Simulation summary

Al1 Li1 O2 (space group P4₁2₁2, tetragonal), biaxially strained by +0.8% in the (001) plane / DFT-PBE / mean atomic volume: 11.0 Å^3/atom; vs lab value: unstrained Al1 Li1 O2 (P41212): volume = 10.52 Å³/atom (diffraction)
Ge5 Si9 (space group R3m, rhombohedral), [0001] axis strained uniaxially by +1.5% / GFN1-xTB (tight binding) / mean atomic volume: 22.9 Å^3/atom
Co1 O4 Sb1 (space group I4̄m2, tetragonal), biaxially strained by -1.6% in the (100) plane / DFT-PBEsol / mean atomic volume: 11.7 Å^3/atom
Co1 Ir1 (space group R3̄m, rhombohedral), [0001] axis strained uniaxially by -2.4% / MACE-MPA-0 (machine-learned potential) / mean atomic volume: 12.8 Å^3/atom
Bi3 S2 Sb3 Se4 (space group P3m1, trigonal), at a pressure of 4.5 GPa / r²SCAN+D3(BJ) / mean atomic volume: 25.5 Å^3/atom
Ge1 Ni2 (space group P6₃/mmc, hexagonal), at a pressure of 1.5 GPa / DFT-PBEsol / mean atomic volume: 11.3 Å^3/atom
Hf1 S6 Sn2 (space group P3̄m1, trigonal), biaxially strained by -1% in the (0001) plane / PBE+D3(BJ) / mean atomic volume: 21.9 Å^3/atom
Y2Al2GeSi (space group Amm2), at 4 GPa / PET-OMAD-S (machine-learned potential) / mean atomic volume: 18.6 Å^3/atom
2H-PbI₂, biaxially strained by -1.5% in the (0001) plane / PET-OMat-S+D3(BJ) (machine-learned potential) / mean atomic volume: 41.1 Å^3/atom; vs lab value: unstrained PbI2 (P-3m1): volume = 41.79 Å³/atom (diffraction)
Bi2 Ge1 O6 Zn1 (space group R3, rhombohedral) / DFT-PBEsol / mean atomic volume: 12.2 Å^3/atom
ordered In₀.₅Al₁.₅BN₃ (space group Cm, monoclinic) / DFT-PBEsol / mean atomic volume: 11.7 Å^3/atom
Cu1 O4 Sn2 Zn1 (space group P4mm, tetragonal), at a pressure of 6 GPa / rVV10 / mean atomic volume: 13.7 Å^3/atom
Ge2Al2S5 (space group P-3m1) / DFT (LDA) / mean atomic volume: 18.0 Å^3/atom
ordered GaTe₀.₂₅Se₀.₇₅ (space group P3m1, trigonal), biaxially strained by +0.5% in the (0001) plane / PBE+D3(BJ) / mean atomic volume: 26.0 Å^3/atom
ordered In₀.₄Al₀.₆As₀.₆Sb₀.₄ (space group R3m, rhombohedral) / MACE-MPA-0 (machine-learned potential) / mean atomic volume: 28.0 Å^3/atom
Al1 Cu1 Ga1 (space group Pmmm, orthorhombic) / PET-OMAD-S (machine-learned potential) / mean atomic volume: 15.9 Å^3/atom
Co1 Fe1 Pd1 (space group P3m1, trigonal) / EAM (force field) / mean atomic volume: 12.7 Å^3/atom
ordered Mg₀.₅Cd₀.₅TiO₃ (space group R3, rhombohedral), [11̄00] axis strained uniaxially by -1.2% / SevenNet-l3i5 (machine-learned potential) / mean atomic volume: 11.3 Å^3/atom
Ga1 N4 Sc2 Y1 (space group P4/mmm, tetragonal) / DFT-PBE / mean atomic volume: 12.1 Å^3/atom
ordered Sn₀.₅Si₁.₅GeC (space group Pm, monoclinic), at a pressure of 15 GPa / rev-vdW-DF2 / mean atomic volume: 14.3 Å^3/atom
ordered Ge₀.₈Si₀.₂ (space group C2/m, monoclinic), biaxially strained by +0.8% in the (100) plane / Tersoff (force field) / mean atomic volume: 22.3 Å^3/atom
bct Sn (space group I4/mmm, tetragonal) / DFT-PBE (remark: doubtful) / mean atomic volume: 27.8 Å^3/atom; vs lab value: volume = 29.51 Å³/atom (diffraction)
double perovskite Ba₂AgO₆I, at a pressure of 6 GPa / MACE-MPA-0 (machine-learned potential) / mean atomic volume: 14.8 Å^3/atom
ordered TiGa₀.₇₅Al₀.₂₅ (space group Pmmm, orthorhombic) / RPBE / mean atomic volume: 16.4 Å^3/atom
Pb2HgH6 (space group I4/mmm) / DFT-PBEsol / mean atomic volume: 12.0 Å^3/atom
L12 FePt3 (space group Pm-3m) / EAM (force field) (remark: not the ground state) / mean atomic volume: 13.9 Å^3/atom; vs lab value: volume = 14.42 Å³/atom (diffraction)
Mg1 Pt1 Sc1 Si1 (space group P6₃mc, hexagonal), [11̄00] axis strained uniaxially by -3% / PET-MAD-S 1.6 (machine-learned potential) / mean atomic volume: 17.3 Å^3/atom
wurtzite CuCl, biaxially strained by +0.5% in the (0001) plane / SevenNet-l3i5 (machine-learned potential) / mean atomic volume: 19.8 Å^3/atom; vs lab value: unstrained CuCl (P63mc): volume = 21.25 Å³/atom (diffraction)
C2 Hf4 N3 Zr1 (space group Imm2, orthorhombic), biaxially strained by -1.5% in the (001) plane / DFT-PBE / mean atomic volume: 11.9 Å^3/atom
Chevrel-phase BaMo₆S₈ / DFT-r2SCAN / mean atomic volume: 20.0 Å^3/atom; vs lab value: volume = 19.54 Å³/atom (177 K, diffraction)
3C-SiC (space group F-43m), +2.25% biaxial strain in the (110) plane / PET-OMAD-S (machine-learned potential) / mean atomic volume: 10.7 Å^3/atom; vs lab value: unstrained SiC (F-43m): volume = 10.35 Å³/atom (diffraction)
In2TeS (space group Pmn21) / DFT-PBE / mean atomic volume: 31.1 Å^3/atom